First-principles data

| Crystal | Symmetry | Functional | Remark | Result | measured |
|---|---|---|---|---|---|
| ZrCl3 | P63/mcm, hexagonal | revTPSS | it relaxed far from the starting structure | a-axis length 7.852 Å; lattice parameter c 6.044 Å | a = 6.36 Å (β-TiCl3 type, X-ray diffraction) |
| spinel-type K2Hg(CN)4 | - | AM05 | - | single-crystal elastic constant C33 19.7 GPa; single-crystal elastic constant C44 3.4 GPa; single-crystal elastic constant C66 3.4 GPa | - |
| Er2CdS4 spinel | - | revPBE | - | volume per atom 25.8 A^3/atom | volume 24.42 Å³/atom (diffraction) |
| HgCl2 | Pnma, orthorhombic | BLYP | it relaxed far from the starting structure | volume per atom 63.9 A^3/atom | volume 27.37 Å³/atom (diffraction) |